DFT results

o-MAX AlMo2TiC2 by HSE -> atomic volume 11.9 Å3/atom
MoTiGeC3 in P3m1, No. 156, (0001) biaxial strain, ε = -1.6% by r²SCAN (remark: without LO-TO splitting) -> highest-frequency Γ mode without LO–TO splitting 773 cm-1
AlAs by HSE -> theoretical minimum direct energy gap 2.892 eV [measured: smallest direct gap 2.9 eV (zinc blende, photoresponse of surface barrier contact)]
Ga2Cu2S3Te in P3m1, No. 156 by LDA -> ΔE_f -0.29 eV atom⁻¹
γ''-NbNi3 in I4/mmm, +2% uniaxial strain along [001] by r²SCAN+rVV10 -> atomic volume 12.0 Å3/atom [measured: unstrained NbNi3 (I4/mmm): volume 12.14 Å³/atom (diffraction)]
Zr3HfSe6Te2 in P3m1, No. 156, (0001) biaxial strain, ε = +1.5% by r²SCAN+D3(BJ) (remark: without LO-TO splitting) -> highest-frequency Γ mode without LO–TO splitting 250 cm-1
Bi4Se3STe2 in Pm by SevenNet-l3i5+D3(BJ) (machine-learned potential) -> bulk modulus B 27 GPa
Cu2PdCoN in P4/mmm, No. 123, (001) biaxial strain, ε = -1.5% by r²SCAN (remark: doubtful: the cells may be in different spin or electronic states, so their differences needn't come from the stated change) -> relative change in the (001) interplanar spacing 1.958 %
RuNaF6 in R-3, No. 148, (0001) biaxial strain, ε = +1% by BLYP -> total magnetic moment per atom 0.38 μ_B/atom
Ba2SnGe in Amm2 by MACE-MPA-0 (machine-learned potential) (remark: without LO-TO splitting) -> highest-frequency Γ mode without LO–TO splitting 143 cm-1
HgCaSe2 in R-3m, No. 166 by EV93 -> ε_∞ (isotropic average) 8.722, directionally averaged long-wavelength refractive index 2.953
AlAuTi in I4mm, No. 107 by GGA-PBEsol -> ΔE_f -0.47 eV atom⁻¹
AuPdCuLa in Pmmm, No. 47 by PET-OMAD-S (machine-learned potential) -> atomic volume 19.3 Å3/atom
NiMoFe2Ta2 in C2/m, No. 12 by r²SCAN -> total magnetic moment per atom 0.31 μ_B/atom
MgHgSe2 in Pmc21, No. 26, (001) biaxial strain, ε = +3.6% by r²SCAN -> theoretical band gap 0.96 eV
Ta in Im-3m, +2.4% uniaxial strain along [111], other dimensions held by r²SCAN+SOC -> density of states N(E) averaged over approximately E_F ± 0.2 eV 1.361 states/eV per atom, mean Fermi velocity ⟨v_F⟩ 5.675 10⁵ m/s, unscreened plasma energy averaged over polarisation directions 8.427 eV, free-carrier plasma energy in the ab plane 8.434 eV, ω_p ∥ c 8.414 eV, mean ρ_0 × λ over crystal directions 4.482 10⁻¹⁶ Ω m² [measured: unstrained Ta (Im-3m): plasma energy 7.2 eV (295 K, Drude fit)]